Task: estimate the LAK result for CoFe$_2$O$_4$ (cobalt ferrite) [Fd-3m, No. 227] (+1.5% biaxial strain in the (001) plane, other dimensions held).
Answer: largest spin moment on one atom 4.170 μB

Task: estimate the LDA result for body-centered tetragonal tin [I4/mmm, No. 139] (+2.4% biaxial strain in the (110) plane).
Answer: volume 26 Å³ per atom
In experiments on unstrained Sn (I4/mmm), the volume is 29.51 Å³/atom (diffraction).

Task: estimate the PBEsol result for MgAl$_2$TiO$_6$ [R-3, No. 148] (remark: doubtful).
Answer: mean electron mass 2.66 electron masses

Q: What does r2SCAN give for Cs$_4$MnGe$_2$O$_7$ [P-1, No. 2]?
A: The largest spin moment on one atom is 4.460 μB.

Task: estimate the SevenNet-0 (machine-learned potential) result for CsKNO$_8$Br [I-4m2, No. 119] (remark: without LO-TO splitting).
Answer: top optical phonon 905 cm⁻¹

Task: estimate the PBE result for Bi$_2$Mn$_2$O$_3$Se$_2$ [I4/mmm, No. 139] (+3% uniaxial strain along [100]) (remark: not the ground state).
Answer: volume 18 Å³ per atom

Q: What does PBEsol give for CoAg [P3m1]?
A: The density is 10.14 g/cm³, the mean distance to the nearest neighbour is 2.522 Å, the lattice constant a is 2.679 Å, the lattice constant c is 8.793 Å and the mean distance from the Ag site to its 12 nearest neighbours is 2.756 Å.

Task: estimate the rev-vdW-DF2 result for PbS (lead sulfide) [Cmcm, No. 63].
Answer: volume 26 Å³ per atom
Measurements on PbS (Fm-3m) find a volume of 25.91 Å³/atom (150 K, diffraction).

Q: What does rev-vdW-DF2 give for a sheet of Hf3TiSe8 (+0.5% uniaxial strain in its plane, at right angles to a shortest lattice vector)?
A: The ionization potential is 5.6 eV.

Task: estimate the PBEsol result for NiAl$_6$ [Cmcm, No. 63].
Answer: volume 15 Å³ per atom

Q: What does PBEsol give for NiZnInBi [P3m1, No. 156]?
A: The volume is 20 Å³ per atom.

Q: What does PBE+SOC give for Ga$_3$AlO$_6$ [Cm, No. 8] (+0.5% biaxial strain in the (100) plane)?
A: The hole mass (harmonic mean over directions) is 3.572 m_e.

Q: What does HSE06 give for HfSnS$_4$ [P3m1, No. 156]?
A: The calculated band gap is 2.1 eV.

Task: estimate the PBE result for TiSi (titanium monosilicide) [Cmmm, No. 65] (-1.6% uniaxial strain along [001]).
Answer: longest distance from Ti to its first shell of neighbours 2.837 Å and mean transverse strain 0.658 %

Task: estimate the PBEsol result for Au$_3$Pd$_2$Cu$_2$Al$_2$ [P3m1, No. 156] (+0.75% uniaxial strain along [0001]).
Answer: volume 15 Å³ per atom

Task: estimate the WC result for RuWNiAl [F-43m, No. 216] (on the lattice of RuCoNiAl).
Answer: density of states within about 0.2 eV of the Fermi level 0.667 states/eV per atom, mean Fermi velocity 3.249 10⁵ m/s and largest spin moment on one atom 0.000 μB